| compound | space group | system | method | volume [Å³/atom] | experiment |
|---|---|---|---|---|---|
| CsTmO2 | R-3m | - | PBEsol+U | 18 | - |
| VCrW6 | Pmmm | 1 + 1 superlattice | r²SCAN | 15 | - |
| NbIr₃ | P6₃/mmc, #194 | - | GGA-PBEsol | 15 | NbIr3 (Pm-3m): volume 14.75 Å³/atom (diffraction) |
| PdPtAuZn | P4/mmm, #123 | 1/1 SL | GGA-PBEsol | 15 | - |
| Cr2Ga | I4/mmm | - | AM05 | 12 | - |
| TiTaNbCo | F4̄3m, #216 | - | HSE06 | 15 | - |
| Ge₂InGaBi₂Se₂ | P3m1, #156 | 2/2 SL | MACE-MPA-0+D3(BJ) (machine-learned potential) | 29 | - |
| Ag₂Sb₂TeSe | Pmc2₁, #26 | 1/1 SL | GGA-PBEsol | 30 | - |